Computed values

Formula & Space group & Functional & Average volume per atom [Å³/atom] & experiment \\
\hline
Ca2MnWO6 & R3 & r2SCAN+U & 12.3 & - \\
La12ZnAl3 & P4/mmm & r²SCAN & 30.9 & - \\
SnZn$_{2}$Rh$_{4}$Si & P4/mmm & r²SCAN & 13.9 & - \\
GaCo$_{2}$Mg & P4/mmm & r²SCAN & 12.8 & - \\
Np$_{2}$NiLiS$_{5}$ & Cmc2$_{1}$ & r²SCAN & 19.3 & - \\
Al$_{2}$PbCl$_{8}$ & C2/c & r2SCAN+rVV10 & 27.4 & - \\
RhCs$_{2}$Br$_{2}$F$_{4}$ & I4/mmm & r2SCAN+rVV10 & 23.3 & - \\
Sn$_{2}$AgBa$_{8}$ & C2/m & r²SCAN & 46.4 & - \\
CuAs$_{7}$PS$_{7}$Cl & P2$_{1}$/c & r2SCAN+rVV10 & 25.2 & volume = 24.95 Å³/atom (123 K, diffraction) \\
Pd5AuAl & P4/mmm & r²SCAN & 15.8 & - \\
Mg6PtAu2 & Immm & r²SCAN & 21.2 & - \\
Pd2PtSi & Fmmm & r²SCAN & 14.5 & - \\